Simulation summary

orthorhombic ScFeIr (Imma); r2SCAN meta-GGA; cell volume per atom: 16 Å³ per atom
rhombohedral Sc4Ni3Ga (R-3m); r2SCAN meta-GGA; cell volume per atom: 16 Å³ per atom
CaPtSb (F-43m); r2SCAN+rVV10; cell volume per atom: 24 Å³ per atom
cubic Co3Al3Si4 (Im-3m); r2SCAN meta-GGA; cell volume per atom: 13 Å³ per atom
monoclinic KLiSi2O5 (P2_1); r2SCAN+rVV10; cell volume per atom: 13 Å³ per atom [lab value: volume 12.99 Å³/atom (150 K, diffraction)]
monoclinic Zr3N4 (zirconium(IV) nitride) (C2/m); r2SCAN meta-GGA; cell volume per atom: 12 Å³ per atom [lab value: Zr3N4 (I-43d): volume 10.94 Å³/atom (diffraction)]
Zr2Cu (C2/m); r2SCAN meta-GGA; cell volume per atom: 19 Å³ per atom [lab value: Zr2Cu (I4/mmm): volume 19.33 Å³/atom (diffraction)]
hexagonal PrRuSnH2 (P6_3/mmc); r2SCAN meta-GGA; cell volume per atom: 16 Å³ per atom
rhombohedral Si64O (R-3m); r2SCAN meta-GGA; cell volume per atom: 20 Å³ per atom
triclinic Sc11Ga20WO48 (P1); r2SCAN meta-GGA; cell volume per atom: 11 Å³ per atom
monoclinic SnW7Si16O48 (C2); r2SCAN+U; cell volume per atom: 12 Å³ per atom
hexagonal Re3Ni (P6_3/mmc); r2SCAN meta-GGA; cell volume per atom: 14 Å³ per atom
monoclinic Ba2Ti3Ta4O18 (P2_1/c); r2SCAN meta-GGA; cell volume per atom: 13 Å³ per atom
orthorhombic Ce3Mn4Ge4 (Immm); r2SCAN meta-GGA; cell volume per atom: 20 Å³ per atom
YbV4O8 (P21/c); r2SCAN meta-GGA; cell volume per atom: 11 Å³ per atom [lab value: volume 10.68 Å³/atom (50 K, diffraction)]
Cd2V2O7 (P-1); r2SCAN meta-GGA; cell volume per atom: 13 Å³ per atom [lab value: volume 12.79 Å³/atom (296 K, diffraction)]